* rock-salt ScN [Fm-3m], +1.5% uniaxial strain along [001], other dimensions held: optB88-vdW lowest ω_opt(Γ) (< 0 if imaginary) 233.7 cm⁻¹
* ScGa2AlO6 [R3, rhombohedral], -1.5% (0001) biaxial strain: DFT-PBEsol lowest ω_opt(Γ) (< 0 if imaginary) 175.8 cm⁻¹, direction-averaged optical dielectric constant 4.189, zero-frequency electronic refractive index (directional average) 2.047, birefringence Δn (n_e − n_o) -0.039
* SbCrN [P4/nmm, tetragonal]: MACE-MPA-0 (machine-learned potential) lowest ω_opt(Γ) (< 0 if imaginary) -106.8 cm⁻¹
* Fe5Co6Pt2Cu [P4mm]: EAM (force field) lowest ω_opt(Γ) (< 0 if imaginary) 49.99 cm⁻¹
* HfSe2 [P2_1/c, monoclinic], +1% (100) biaxial strain: DFT-PBE lowest ω_opt(Γ) (< 0 if imaginary) 46.57 cm⁻¹
* CuPt-type In0.5Ga0.5P, +1% (0001) biaxial strain: DFT-PBE lowest ω_opt(Γ) (< 0 if imaginary) 65.15 cm⁻¹
* SrCa2F6 [I4/mmm, tetragonal]: r2SCAN+D3(BJ) lowest ω_opt(Γ) (< 0 if imaginary) 106.8 cm⁻¹, direction-averaged optical dielectric constant 2.190, zero-frequency electronic refractive index (directional average) 1.480, birefringence Δn (n_e − n_o) 0.002
* CuGaSiO4 [Cc, monoclinic], -1.5% (001) biaxial strain: DFT-PBE lowest ω_opt(Γ) (< 0 if imaginary) 81.46 cm⁻¹
* 2H-SiC [P63mc]: GFN1-xTB (tight binding) lowest ω_opt(Γ) (< 0 if imaginary) 232.7 cm⁻¹
* Al2CS [R3m, rhombohedral]: DFT-PBEsol lowest ω_opt(Γ) (< 0 if imaginary) 143.5 cm⁻¹, direction-averaged optical dielectric constant 7.203
* In2Ga3AlP6 [P3m1, trigonal]: DFT-PBEsol lowest ω_opt(Γ) (< 0 if imaginary) 40.14 cm⁻¹
* CoPd2Si6 [Immm, orthorhombic]: MACE-MPA-0 (machine-learned potential) lowest ω_opt(Γ) (< 0 if imaginary) 72.48 cm⁻¹
* In2GaSb2Bi [Cm, monoclinic]: PET-MAD-S 1.6 (machine-learned potential) lowest ω_opt(Γ) (< 0 if imaginary) 42.29 cm⁻¹
* SnPtSe2S2, two-dimensional crystal, +4.5% in-plane biaxial strain: DFT-PBE lowest ω_opt(Γ) (< 0 if imaginary) 84.93 cm⁻¹
* H2MnO2, sheet, +1% biaxial strain in its plane: DFT-r2SCAN lowest ω_opt(Γ) (< 0 if imaginary) 221.4 cm⁻¹
* calcite (CaCO3): DFT-PBE lowest ω_opt(Γ) (< 0 if imaginary) 111.1 cm⁻¹, direction-averaged optical dielectric constant 2.719, zero-frequency electronic refractive index (directional average) 1.649, birefringence Δn (n_e − n_o) -0.188; vs expt.: electronic permittivity = 2.17 (along c, infrared reflectance), refractive index = 1.63 (powder, filler pigment), size of the birefringence = 0.17 (calcite, at 589 nm)
* YAlO3 [P3m1]: DFT-PBEsol lowest ω_opt(Γ) (< 0 if imaginary) 139.5 cm⁻¹
* zinc-blende CdSe [F-43m], +3% uniaxial strain along [001]: bond-order (force field) lowest ω_opt(Γ) (< 0 if imaginary) 223.3 cm⁻¹
* CdZnAsI [P3m1, trigonal]: PET-MAD-S 1.6+D3(BJ) (machine-learned potential) lowest ω_opt(Γ) (< 0 if imaginary) 30.56 cm⁻¹
* Hf2ZrNbO8 [P-4m2, tetragonal]: MACE-MPA-0 (machine-learned potential) lowest ω_opt(Γ) (< 0 if imaginary) -36.24 cm⁻¹
* Na2OsS4 [P-62m, hexagonal]: SevenNet-l3i5 (machine-learned potential) lowest ω_opt(Γ) (< 0 if imaginary) -33.54 cm⁻¹
* ordered LiCl0.5I0.5 [P4mm, tetragonal]: rev-vdW-DF2 lowest ω_opt(Γ) (< 0 if imaginary) 114.6 cm⁻¹
* SrPbGe2O6 [P4/mmm, tetragonal]: SevenNet-0 (machine-learned potential) lowest ω_opt(Γ) (< 0 if imaginary) -54.46 cm⁻¹
* Na2InPb [F-43m, cubic]: DFT-PBEsol lowest ω_opt(Γ) (< 0 if imaginary) 69.73 cm⁻¹
* InGaSb2 [P3m1]: r2SCAN+rVV10 lowest ω_opt(Γ) (< 0 if imaginary) 29.41 cm⁻¹
* CdHgSSe [P3m1], +1.6% uniaxial strain along [0001]: DFT-PBEsol lowest ω_opt(Γ) (< 0 if imaginary) 27.98 cm⁻¹
* NaNbS3 [R3c]: DFT-PBEsol lowest ω_opt(Γ) (< 0 if imaginary) 14.49 cm⁻¹
* wurtzite InAs [P63mc], on the lattice of InP: DFT-PBE lowest ω_opt(Γ) (< 0 if imaginary) 26.38 cm⁻¹
* zinc-blende GaAs, ε_biax = +1.5% in the (110) plane, all other strains zero: MACE-MPA-0 (machine-learned potential) lowest ω_opt(Γ) (< 0 if imaginary) 235.7 cm⁻¹
* ordered Sc0.5In0.5N [P4/mmm, tetragonal], +3% strain along [001], no Poisson relaxation: DFT-PBEsol lowest ω_opt(Γ) (< 0 if imaginary) 118.3 cm⁻¹
* ordered HgS0.5Te0.5 [P6_3mc, hexagonal]: DFT-r2SCAN lowest ω_opt(Γ) (< 0 if imaginary) 12.92 cm⁻¹
* BaSeS [Cc, monoclinic]: MACE-MPA-0 (machine-learned potential) lowest ω_opt(Γ) (< 0 if imaginary) 41.58 cm⁻¹